First-principles data

Compound	Space group	System	Theory	Remark	Result	lab value
HfMnIrRh	F-43m	-	r2SCAN meta-GGA	-	near-Fermi-level density of states (DOS, window half-width ≈ 0.2 eV) 0.306 states/eV per atom; average band velocity magnitude at EF 4.117 10⁵ m/s; spin polarisation in the vicinity of the Fermi level 26.70 %; largest single-site spin moment (m_max) 3.945 Bohr magnetons	-
Nb-W compound NbW3	No. 225	neutral V_W center (next to 4 Nb and 4 W), 32-site supercell	HSE06 hybrid DFT	-	near-Fermi-level density of states (DOS, window half-width ≈ 0.4 eV) 0.429 states/eV per atom	-
YPd2Si (yttrium palladium silicide)	No. 62	(100) slab, 7.3 Å thick layer	DFT (PBEsol)	-	work function φ 4.63 eV	-
Sn4Bi2P (tin bismuth phosphide)	No. 166	-	TM	doubtful: it includes the strain energy of another functional's geometry	ΔHf 0.01 eV per atom	-
Ti2GaC (titanium gallium carbide)	No. 166	(11-20) slab, 9.1 Å thick layer	HSE06 hybrid DFT	-	near-Fermi-level density of states (DOS, window half-width ≈ 0.2 eV) 0.454 states/eV per atom	-
Ni3Sb (nickel antimonide)	No. 139	-	HSE06 hybrid DFT	-	near-Fermi-level density of states (DOS, window half-width ≈ 0.4 eV) 0.363 states/eV per atom	-
SnGeSi4N8	No. 6	-	r2SCAN meta-GGA	-	volume per atom 11.6 Å³/atom	-
AgInSnTe4 (silver indium tin telluride)	No. 82	S_Te center, 1 out of 20	DD-r²SCANH	-	computed largest gap near EF 1.433 eV; computed E_gap (HOMO-LUMO) 1.433 eV	-
SrMg2InGe (strontium magnesium indium germanide)	No. 107	-	DFT (PBEsol)	-	near-Fermi-level density of states (DOS, window half-width ≈ 0.2 eV) 0.277 states/eV per atom; G_Hill 31.43 GPa; Hill-averaged Young's modulus 76.12 GPa; elastic tensor component C11 75.16 GPa; elastic tensor component C12 27.21 GPa; elastic tensor component C13 25.24 GPa	-
La3Te4 (lanthanum telluride)	No. 220	neutral He_i center, 28-site supercell	DFT (PBEsol)	-	near-Fermi-level density of states (DOS, window half-width ≈ 0.4 eV) 0.719 states/eV per atom	-
V6Ga2CN	No. 12	-	r2SCAN meta-GGA	-	average distance from C to its 6 nearest neighbors 2.013 angstrom; average distance from N to its 6 nearest neighbors 1.994 angstrom	-
Y-Ni-Zn compound YNiZn11	No. 2	neutral V_Zn center (next to 10 Zn), 26-site supercell	HISS	-	near-Fermi-level density of states (DOS, window half-width ≈ 0.4 eV) 0.326 states/eV per atom	-
Fe-Co-Pt compound Fe2Co3Pt	No. 123	-	r2SCAN meta-GGA	-	near-Fermi-level density of states (DOS, window half-width ≈ 0.4 eV) 0.482 states/eV per atom; spin polarisation in the vicinity of the Fermi level -50.27 %; largest single-site spin moment (m_max) 3.027 Bohr magnetons	-
Y4GaTeSe2	No. 10	Sn_Ga center, 1 out of 4	r2SCAN meta-GGA	-	energy of substitution -0.29 eV	-
Mn-Hg compound Mn2Hg5	No. 127	(100) slab, 4.9 Å thick layer	DFT-LDA	doubtful	spin polarisation in the vicinity of the Fermi level -52.08 %	-
Ta-Ti-W-Ru compound Ta2Ti3WRu6	No. 71	-	HISS	-	near-Fermi-level density of states (DOS, window half-width ≈ 0.4 eV) 0.272 states/eV per atom; enthalpy of mixing ΔH_mix from the Immm end members Ta5WRu6 and Ti5WRu6 46.75 meV per atom	-
Rh5NiIn6	P2/m	-	HSE06 hybrid DFT	-	computed electronic band gap 0.00 eV	-
β-cristobalite-type GeO2	I-42d	-	SCAN	-	computed minimum direct energy gap 4.665 eV	GeO2 (rutile, P42/mnm): band gap = 4.68 eV (10 K, optical absorption)
Mg3Ga2GeO8	No. 8	neutral V_Ga center (site 1 of 2), 28-site supercell	r²SCAN+D3(BJ)-ATM	-	computed largest gap near EF 1.978 eV; computed E_gap (HOMO-LUMO) 0.063 eV	-
Sc5Ga2N7 (scandium gallium nitride)	No. 12	-	TASK	-	direction-averaged hole mass mh (harmonic mean) 0.444 m_e	-
Na2CdSnCl6 (sodium cadmium tin chloride)	No. 146	neutral V_Na center (site 2 of 2), 40-atom cell, chemical potentials of the pure elements	DFT-LDA	doubtful: it includes the strain energy of another functional's geometry	ΔEf 4.07 eV	-
Zr-Fe-Zn compound Zr6FeZn	No. 12	neutral V_Zn center, 32-atom cell, chemical potentials of the pure elements	r2SCAN meta-GGA	-	ΔEf 1.39 eV	-
Zr6RuIn	R-3	-	r2SCAN meta-GGA	-	ΔHf -0.26 eV per atom	-
Hf-Zr-Ag compound HfZr4Ag	No. 123	(110) slab, 6.6 Å thick layer	DFT (PBEsol)	-	surface energy γ 1.73 J/m2	-
Lu-Rh-Sn compound LuRhSn	No. 157	neutral Lu_Rh center (next to 6 Lu and 3 Sn), 27-atom cell, chemical potentials of the pure elements	r2SCAN meta-GGA	-	ΔEf 2.75 eV	-
B33 ZrAl	-	-	r2SCAN meta-GGA	-	near-Fermi-level density of states (DOS, window half-width ≈ 0.4 eV) 0.717 states/eV per atom	-
Mg-Pd-In compound Mg2PdIn	No. 123	-	PET-OMAD-S (machine-learned potential)	-	incompressibility 76 GPa	-
Rh2AgZn3	Cmmm	neutral Zn vacancy (14-fold site), 24-atom cell, from the pure elements	r²SCAN+D3(BJ)+SOC	-	ΔEf 2.49 eV	-
Co-Pd-Ni-Pt compound Co4Pd8NiPt3	No. 160	-	EAM (force field)	-	incompressibility 213 GPa	-
Ga2SnI6 (gallium tin iodide)	No. 146	sheet, 1 ML	GLLB-SC	-	direction-averaged hole mass mh (harmonic mean) 2.259 m_e	-
carbon	No. 227	Be_C center, 1 out of 54	DFT (PBEsol)	doubtful	R at 589 nm 5.586 %; RI at 589 nm 1.580; k (589 nm) 0.195; RI at 193 nm 2.939; k (193 nm) 0.191	-
BaPtGe (barium platinum germanide)	No. 198	(001) slab, 10.1 Å thick layer	r2SCAN meta-GGA	-	surface energy γ 0.96 J/m2	-